Computed values

Calculations on SnGe2N4 (Imma) (-1% biaxial strain in the (001) plane) with PBEsol yield a volume of 10.9 Å³ per atom.
With LDA, we obtain for ordered Hf0.5Zr0.5Cl3 (P312) a volume of 21.4 Å³ per atom.
Calculations on h-BN (P63/mmc) (+0.75% uniaxial strain along [0001]) with LDA yield a volume of 8.6 Å³ per atom. In the lab, unstrained BN (P63/mmc) shows a volume of 9.04 Å³/atom (diffraction).
With PBEsol, we obtain for In6AlP3Sb4 (R3m) (at 1 GPa) a volume of 29.2 Å³ per atom.
Calculations on Hf3Zr2C2N3 (R3m) (+1.6% biaxial strain in the (0001) plane) with PET-OMAD-S (machine-learned potential) yield a volume of 12.1 Å³ per atom.
With EAM (force field), we obtain for NiCo5Pd2 (P3m1) (+1.5% biaxial strain in the (0001) plane) a volume of 12.4 Å³ per atom.
Calculations on 2H-gallium antimonide (-1.5% uniaxial strain along [0001]) with MACE-MPA-0+D3(BJ) (machine-learned potential) yield a volume of 28.4 Å³ per atom.
Calculations on Ta2W2S5Se3 (Cm) (+3% biaxial strain in the (100) plane) with optB88-vdW yield a volume of 21.4 Å³ per atom.
Calculations on Sr2TiSnO6 (Pmm2) (at 5 GPa) with PBEsol yield a volume of 12.3 Å³ per atom.
With LDA, we obtain for ZrTaF6 (Fm-3m) a volume of 17.1 Å³ per atom.
With PBEsol, we obtain for Mg4CuS5 (I4/mmm) a volume of 16.7 Å³ per atom.
Calculations on PbZrO3 (P4mm) with PBEsol yield a volume of 14.3 Å³ per atom. In experiments on PbZrO3 (Pbam), the volume is 14.25 Å³/atom (300 K, diffraction).
Calculations on WMoS4 (P-3m1) with MACE-MPA-0+D3(BJ) (machine-learned potential) yield a volume of 17.9 Å³ per atom.
Calculations on Ba4OBr6 (P6_3mc) (-2.25% uniaxial strain along [0001]) with PBE yield a volume of 34.8 Å³ per atom.
Calculations on Ge3Si5 (P3m1) with PET-OMAD-S (machine-learned potential) yield a volume of 20.9 Å³ per atom.
With rigid-ion Morse (force field), we obtain for BaSrTi2O6 (P4mm) (+0.8% uniaxial strain along [110]) a volume of 12.5 Å³ per atom.
Calculations on Na2CuP (Cmcm) (-1.2% uniaxial strain along [100]) with PBEsol yield a volume of 19.1 Å³ per atom. Experiment gives unstrained Na2CuP (Cmcm) a volume of 20.05 Å³/atom (diffraction).
With PBE, we obtain for CuAu-type In0.5Ga0.5As (+0.75% biaxial strain in the (001) plane) a volume of 26.8 Å³ per atom.
Calculations on SnGeSeTe (P4/mmm) with r2SCAN yield a volume of 27.5 Å³ per atom.
With PET-OMat-S (machine-learned potential), we obtain for CuVSSe (Pmm2) (-1% biaxial strain in the (001) plane) a volume of 20.4 Å³ per atom.
With Stillinger-Weber (force field), we obtain for zinc-blende cadmium telluride (F-43m) (+1.6% uniaxial strain along [001]) a volume of 34.6 Å³ per atom. Experimentally, unstrained CdTe (F-43m) has a volume of 34.01 Å³/atom (diffraction).
With r2SCAN, we obtain for β-tin monotelluride a volume of 32.2 Å³ per atom. Experiment gives SnTe (Fm-3m) a volume of 31.55 Å³/atom (diffraction).
Calculations on ordered Mg0.75Zn0.25O (P4/mmm) (-4.5% uniaxial strain along [001]) with revPBE+D3(BJ) yield a volume of 9.3 Å³ per atom.
Calculations on Ga7As6Sb (I-4m2) (-1.6% biaxial strain in the (001) plane) with PBEsol yield a volume of 23.1 Å³ per atom.
Calculations on Si3CGe2 (P3m1) (at 8 GPa) with GFN1-xTB (tight binding) yield a volume of 17.5 Å³ per atom.
With PET-OMat-S (machine-learned potential), we obtain for ordered Cd0.75Mg0.25S (Cmmm) a volume of 20.2 Å³ per atom.
Calculations on orthorhombic silicon disulfide with PBE+D3(BJ) yield a volume of 23.8 Å³ per atom. Experimentally, it has a volume of 24.96 Å³/atom (diffraction).
With MACE-MPA-0 (machine-learned potential), we obtain for BiGaAsSb (R3m) a volume of 25.7 Å³ per atom.
Calculations on Zn2SiGeAs4 (Pc) with PBEsol yield a volume of 21.9 Å³ per atom.
Calculations on PdPtGe (Pm) with PET-OMAD-S (machine-learned potential) yield a volume of 14.9 Å³ per atom.
With PBEsol, we obtain for Ti3VSi4 (Pm) a volume of 14.1 Å³ per atom.
With MACE-MPA-0+D3(BJ) (machine-learned potential), we obtain for InAl2As3 (C222) (-0.8% uniaxial strain along [010]) a volume of 24.5 Å³ per atom.